Calculated properties

| Formula | Space group | Method | Computed minimum direct energy gap [eV] | experimental value |
|---|---|---|---|---|
| alumina | P6₃/mmc, hexagonal | PBEsol | 4.248 | Al2O3 (R-3c): band gap = 9.0 eV |
| AuCl₃K₄ | Pm-3m, cubic | HSE06 | 4.695 | - |